Calculations on ZrCoNiZn (space group F222) (ε_biax = -1.5% in the (110) plane) with DFT-r2SCAN yield a lattice constant a of 5.675 Å, a lattice constant b of 5.877 Å, a lattice constant c of 6.464 Å, a density of 8.450 g/cm³, a mean distance to the nearest neighbour of 2.604 Å and a shortest distance from Co to its first shell of neighbours of 2.604 Å.
Calculations on PbSnTeSe (space group Pmm2) (-1.5% uniaxial deformation along [100]) with DFT-HSE06 yield a lattice constant a of 4.347 Å, a lattice constant b of 6.284 Å, a lattice constant c of 9.195 Å, a density of 7.040 g/cm³, a mean distance to the nearest neighbour of 2.989 Å and a shortest distance from Te to its first shell of neighbours of 3.055 Å.
Calculations on NbMo15 (space group Pm-3m) with DFT-r2SCAN yield a lattice constant a of 6.316 Å, a density of 10.10 g/cm³ and a mean distance to the nearest neighbour of 2.728 Å.
With DFT-r2SCAN, we obtain for Y₄SnTe₄ (space group C2/m) (ε_biax = +1.5% in the (100) plane) a lattice constant a of 14.56 Å, a lattice constant b of 4.446 Å, a lattice constant c of 10.92 Å, a density of 5.372 g/cm³, a mean distance to the nearest neighbour of 3.087 Å and a shortest distance from Y to its first shell of neighbours of 3.069 Å.
Calculations on Sr2Ca2Sb2S (space group I4/mmm) with DFT-HSE06 yield a lattice constant a of 5.190 Å, a lattice constant c of 17.16 Å, a density of 3.815 g/cm³, a mean distance to the nearest neighbour of 2.922 Å, a shortest distance from Ca to its first shell of neighbours of 2.595 Å and a longest distance from Ca to its first shell of neighbours of 2.595 Å.
Calculations on GeSi2 (space group P-3m1) (+1.2% biaxial strain in the (0001) plane) with DFT-HSE06 yield a lattice constant a of 3.927 Å, a lattice constant c of 19.17 Å, a density of 3.342 g/cm³, a mean distance to the nearest neighbour of 2.385 Å, a shortest distance from Ge to its first shell of neighbours of 2.406 Å and a longest distance from Ge to its first shell of neighbours of 2.466 Å.
With DFT-PBEsol, we obtain for Mn₂Fe₃Co₅ (space group P4/mmm) (at 6 GPa) a lattice constant a of 2.409 Å, a lattice constant c of 17.15 Å, a density of 9.545 g/cm³, a mean distance to the nearest neighbour of 2.398 Å, a shortest distance from Co to its first shell of neighbours of 2.387 Å and a longest distance from Co to its first shell of neighbours of 2.447 Å.
With DFT-r2SCAN, we obtain for VZrCN (space group R3m) (-1% uniaxial deformation along [0001]) a lattice constant a of 3.127 Å, a lattice constant c of 15.02 Å, a density of 6.588 g/cm³, a mean distance to the nearest neighbour of 2.160 Å, a shortest distance from V to its first shell of neighbours of 2.107 Å and a longest distance from V to its first shell of neighbours of 2.168 Å.
With DFT-HSE06, we obtain for Cs2La2TeSe3 (space group P3m1) (+3% biaxial strain in the (11-20) plane) a lattice constant a of 4.619 Å, a lattice constant c of 17.52 Å, a density of 4.775 g/cm³, a mean distance to the nearest neighbour of 3.250 Å, a shortest distance from Te to its first shell of neighbours of 3.233 Å and a longest distance from Te to its first shell of neighbours of 3.264 Å.
With rev-vdW-DF2, we obtain for ZnN₆ (space group P2₁/c) a lattice constant a of 3.458 Å, a lattice constant b of 16.27 Å, a lattice constant c of 7.378 Å, a density of 2.564 g/cm³, a mean distance to the nearest neighbour of 1.290 Å and a β of the conventional cell of 111.2 °. In the lab, ZnN6 (P21/c) shows a = 3.459, b = 16.261 Å (experimental cell quoted from ICSD 430428, on the paper's own axes).
Calculations on Hf₃MoN₃ (space group R3m) (at 6 GPa) with DFT-r2SCAN yield a lattice constant a of 3.100 Å, a lattice constant c of 31.28 Å, a density of 12.89 g/cm³, a mean distance to the nearest neighbour of 2.198 Å, a shortest distance from Hf to its first shell of neighbours of 2.172 Å and a longest distance from Hf to its first shell of neighbours of 2.262 Å.
Calculations on BaNiSe₂O₈ (space group R3̄) with DFT-r2SCAN yield a lattice constant a of 4.998 Å, a lattice constant c of 22.55 Å, a density of 4.922 g/cm³ and a mean distance to the nearest neighbour of 1.798 Å.